DFT results

RbCr4O8 (I4/m) by r2SCAN+U => formation energy per atom -2.18 eV/atom
TiCuGe (P63mc) by DFT (r2SCAN) => formation energy per atom -0.42 eV/atom
Rb2O (P63/mmc) by DFT (r2SCAN) => mass density 4.35 g/cm³, energy relative to competing phases 122 meV atom⁻¹, cohesive energy 2.38 eV/atom [measured: Rb2O (Fm-3m): cohesive energy 743 kJ/mol (atomization energy of the solid, per formula unit); Rb2O (cubic, Fm-3m): density 4 g/cm³ (298 K)]
NaMgP (P-62m) by hybrid DFT (HSE06) => computed bandgap energy 1.00 eV
CsAuCl2 (Cccm) by r2SCAN+rVV10 => formation energy per atom -1.34 eV/atom
sanguite (KCuCl3) (P21/c) by r2SCAN+rVV10 => average volume per atom 23.2 Å³ per atom [measured: volume 24.06 Å³/atom (diffraction)]
KGeP (P63mc) by r2SCAN+rVV10 => magnetic moment per atom 0.00 μB per atom
K6LaSb3 (Cmc21) by r2SCAN+rVV10 => average volume per atom 38.6 Å³ per atom
TlIn3Te6 (Pm) by DFT (r2SCAN) => mass density 4.26 g/cm³, cohesive energy 2.58 eV/atom
K2NiMnCl6 (P21/m) by r2SCAN+U+rVV10 => maximum atomic magnetic moment μ_max 4.42 μB, magnetization 0.00 T, lowest energy among non-FM spin configurations, referenced to FM -74 meV per magnetic atom
RbAgHgTe2 (Pnma) by hybrid DFT (HSE06) => computed bandgap energy 0.62 eV
Sr2(ClO4)4·5H2O (C2) by r2SCAN+rVV10 => average volume per atom 10.7 Å³ per atom
LaMgIrIn4 (P4/mmm) by DFT (r2SCAN) => formation energy per atom -0.47 eV/atom
Ta2NiTe3 (P21/m) by r2SCAN+rVV10 => average volume per atom 23.4 Å³ per atom
ZrMnP (Pnma) by DFT (r2SCAN) => mass density 6.62 g/cm³, energy relative to competing phases -58 meV atom⁻¹, cohesive energy 5.20 eV/atom, D(E_F) 0.27 per eV per atom
Mn3AuN(111) (Pm-3m) by DFT (r2SCAN) => E_vac − E_F 4.60 eV
Cs2MoO(P2O7) (Pba2) by r2SCAN+U => mass density 4.04 g/cm³
Re6BC3 (P-6m2) by DFT (r2SCAN) => magnetic moment per atom 0.00 μB per atom
double perovskite Sr2CoTeO6 by r2SCAN+rVV10 => mass density 6.12 g/cm³, energy relative to competing phases 1 meV atom⁻¹, cohesive energy 5.06 eV/atom
Bi2NiMnO6 (C2/c) by r2SCAN+U => magnetic moment per atom 0.50 μB per atom [measured: Bi2NiMnO6 (monoclinic double perovskite, C2): saturation moment per atom 0.41 μB (ceramic, 5 K, magnetic hysteresis loop)]
NbS2Cl2 (C2/m) by HSE06+D3 => computed bandgap energy 2.40 eV [measured: band gap 1.89 eV (single crystal, 298 K, indirect, optical absorption)]
K9Pb (P-6m2) by DFT (r2SCAN) => formation energy per atom -0.03 eV/atom
Sm2O3 (C2/m) by DFT (r2SCAN) => formation energy per atom -3.71 eV/atom [measured: formation enthalpy -1823 kJ/mol (powder, 298.15 K, assessed combustion and solution calorimetry)]
TiNbSi (P-62m) by DFT (PBE) => average volume per atom 16.0 Å³ per atom